Calculated properties

| Compound | Symmetry | Case | experiment | Method | Result |
|---|---|---|---|---|---|
| CdGeTe2 | P4/mmm | - | - | PBEsol | ΔE_f -0.17 eV atom⁻¹ |
| CrTe2 | - | sheet | - | PBEsol | lowest zone-centre optic mode frequency (negative when imaginary) 99.31 cm-1 |
| W3Mo4 | Fmm2 | -1.6% uniaxial strain along [001] | - | r2SCAN | a 3.175 Å; lattice parameter b 4.503 Å; cell parameter along the c axis 30.79 Å; calculated density 14.11 g/cc; average nearest-neighbor distance 2.710 Å; distance from tungsten to the closest atom in its first coordination shell 2.712 Å |
| La2GaAl2Sn | Ama2 | - | - | PBEsol | average DOS within approximately ±0.4 eV of the Fermi level 0.461 states/eV per atom; total energy with respect to the P-6m2 configuration with 25% unlike-atom pairs -24.20 meV per atom |
| Be2ZnCd2SSe4 | Cc | P1 order with 58% unlike pairs | - | PET-MAD-S 1.6 (machine-learned potential) | polycrystalline shear modulus in the Voigt-Reuss-Hill approximation 29.62 GPa; aggregate Young's modulus Y (VRH) 76.45 GPa; maximum phonon frequency at Γ (simulation cell) 510.6 cm-1; total energy with respect to the Cm configuration with 42% unlike-atom pairs -0.853 meV per atom; Poisson's ratio (Voigt–Reuss–Hill average) 0.290; longitudinal sound speed in the polycrystalline material 4.484 km/s |
| FeCo4Cu3 | Pmmm | +2% biaxial strain in the (100) plane | - | EAM (force field) | E(ε) − E(0) 2.884 meV per atom; average in-plane stress (tensile positive) 1.804 GPa |
| Mg2ScBiO6 | R3 | - | - | MACE-MPA-0 (machine-learned potential) | ΔE_f -2.41 eV atom⁻¹ |
| MgSn5Te6 | C2/m | - | - | MACE-MPA-0 (machine-learned potential) | ΔE_f -0.39 eV atom⁻¹ |
| ZrTiO4 | Pmmm | - | ZrTiO4 (alloy, Pbcn): band gap 3.65 eV (diffuse reflectance at room temperature) | HSEsol | calculated minimum vertical band gap 3.324 eV |
| Pd8Li | I4/mmm | - | - | PBEsol | average DOS within approximately ±0.2 eV of the Fermi level 1.293 states/eV per atom; polycrystalline shear modulus in the Voigt-Reuss-Hill approximation 63.28 GPa; aggregate Young's modulus Y (VRH) 169.6 GPa; stiffness matrix element C11 284.7 GPa; stiffness matrix element C12 95.59 GPa; stiffness matrix element C13 150.7 GPa |
| SrMnSb2 | P4/nmm | - | SrMnSb2 (orthorhombic Pnma): ordered moment 4 μB (single crystal, for Mn, 80 K, single-crystal neutron diffraction) | LAK | highest spin moment of any atom 4.149 μB |
| Ru4Ni5 | I4/mmm | - | - | LDA | average DOS within approximately ±0.2 eV of the Fermi level 1.500 states/eV per atom |